Calculated properties

When W5Co in Cmmm is calculated with MACE-MPA-0 (machine-learned potential), the mean atomic volume is 15.2 Å³/atom. When 1T'-TaTe2 (+1.6% (001) biaxial strain) is calculated with PBE+D3(BJ), the mean atomic volume is 25.9 Å³/atom. Measurements on unstrained TaTe2 (C2/m) find a volume of 26.32 Å³/atom (diffraction). We ran CHGNet 0.3.0 (machine-learned potential) on TiMoCN in P3m1 (-1% [1-100] uniaxial strain) and found that its mean atomic volume is 10.3 Å³/atom. When K2CoSe2 in Ibam (spin polarisation off) is calculated with r²SCAN, the mean atomic volume is 27.4 Å³/atom. We ran PET-MAD-S 1.6 (machine-learned potential) on Sn2Ge3Si7 in Cm (-1.5% uniaxial strain along [001]) and found that its mean atomic volume is 22.7 Å³/atom. When WMo in Cmmm is calculated with PW91, the mean atomic volume is 16.0 Å³/atom. When MoP in P-6m2 (+1.6% uniaxial strain along [0001]) is calculated with PBE, the mean atomic volume is 14.7 Å³/atom. In experiments on unstrained MoP (P-6m2), the volume is 14.35 Å³/atom (diffraction). We ran optB86b-vdW+U on 2H-CuAlO2 in P6_3/mmc and found that its mean atomic volume is 10.0 Å³/atom. When CuAlO2 (P63/mmc) is measured, the volume is 9.99 Å³/atom (diffraction). We ran vdW-DF-C09 on Cs2SiCl2F4 in I4/mmm (+1% (110) biaxial strain) and found that its mean atomic volume is 20.6 Å³/atom. We ran PET-OMat-S (machine-learned potential) on OsPt2 in Immm and found that its mean atomic volume is 15.1 Å³/atom. We ran r²SCAN on AuBe in P2_13 and found that its mean atomic volume is 12.9 Å³/atom. Experiment gives it a volume of 12.71 Å³/atom (diffraction). We ran PBE on ordered Zr0.5Ti0.5N in R-3m and found that its mean atomic volume is 10.9 Å³/atom. When SnWSe5 in I4mm is calculated with PET-OMAD-S (machine-learned potential), the mean atomic volume is 45.1 Å³/atom. We ran rev-vdW-DF2 on PbCl2 in P-3m1 and found that its mean atomic volume is 30.8 Å³/atom. Experimentally, PbCl2 (Pnma) has a volume of 25.91 Å³/atom (diffraction). We ran vdW-DF-cx on ordered Cd0.5Hg0.5Te in P3m1 and found that its mean atomic volume is 35.0 Å³/atom. We ran revTPSS on ordered Ge0.75Si0.25 in P6_3mc and found that its mean atomic volume is 22.3 Å³/atom. When CaMg2Bi2 in P-3m1 (+3% uniaxial strain along [0001]) is calculated with PET-MAD-S 1.6 (machine-learned potential), the mean atomic volume is 31.0 Å³/atom. Experiment gives unstrained CaMg2Bi2 (P-3m1) a volume of 29.57 Å³/atom (173 K, diffraction). We ran rev-vdW-DF2 on CdGeSe2 in I4/mcm and found that its mean atomic volume is 22.8 Å³/atom. When NbMnN in I-4m2 is calculated with MACE-MPA-0 (machine-learned potential), the mean atomic volume is 12.4 Å³/atom. We ran r²SCAN on InGaO3 in R3c (+1.5% [0001] uniaxial strain) and found that its mean atomic volume is 11.1 Å³/atom. Measurements on unstrained InGaO3 (P63/mmc) find a volume of 11.42 Å³/atom (diffraction). When ordered Zr0.5Hf0.5O2 in P-4m2 (+2% (001) biaxial strain) is calculated with PET-MAD-S 1.6 (machine-learned potential), the mean atomic volume is 11.6 Å³/atom. We ran PBEsol on Sn3GeSi2N8 in Pm (under an applied pressure of 6 GPa) and found that its mean atomic volume is 12.8 Å³/atom. We ran PBE on PbTi2SnO6 in P4/mmm (at 1.5 GPa) and found that its mean atomic volume is 12.2 Å³/atom. When Sc4AlN5 in R-3m (+1.2% biaxial strain in the (0001) plane) is calculated with PBEsol, the mean atomic volume is 10.8 Å³/atom.